Calculated properties

Sr2Pt4InGa3 (P-4m2)
functional: r2SCAN
computed band gap: 0.00 eV

Cl6 In1 Li1 Mg1 (P-31c, No. 163)
functional: HSE06
computed band gap: 5.02 eV

BaCaVF7 (P21/c)
functional: HSE06
computed band gap: 3.70 eV

Au1 Fr1 Po1 (Pmma, No. 51)
functional: HSE06
computed band gap: 1.55 eV

O6 Sr3 Te1 (R-3, No. 148)
functional: r2SCAN
computed band gap: 3.45 eV

In1 O6 Y3 (R-3, No. 148)
functional: HSE06
computed band gap: 5.20 eV
experiment: Y1.5In0.5O3 (alloy, Ia-3): band gap 4.7 eV (film, UV-vis transmission)

Fe3 Y2 (Cmce, No. 64)
functional: HSE06
computed band gap: 0.00 eV

PuCl3 (P63/m)
functional: HSE06
computed band gap: 3.20 eV

TlBaVO4 (Pnma)
functional: HSE06
computed band gap: 4.69 eV

Ge6 Lu4 Os7 (Im-3m, No. 229)
functional: r2SCAN
computed band gap: 0.00 eV

Ag2 Ba1 Mg1 O8 V2 (P-3, No. 147)
functional: HSE06
computed band gap: 4.42 eV

Cl7 Cs4 Np1 (C2/m, No. 12)
functional: r2SCAN+rVV10
computed band gap: 1.85 eV

Al1 Co1 Pd1 Ti1 (F-43m, No. 216)
functional: r2SCAN
computed band gap: 0.00 eV

B2 Co7 La3 (C2/m, No. 12)
functional: r2SCAN
computed band gap: 0.00 eV

Np1 O4 U1 (R-3m, No. 166)
functional: HSE06
computed band gap: 1.89 eV

H1 Rb1 Se3 Si1 (C2/m, No. 12)
functional: HSE06
computed band gap: 2.73 eV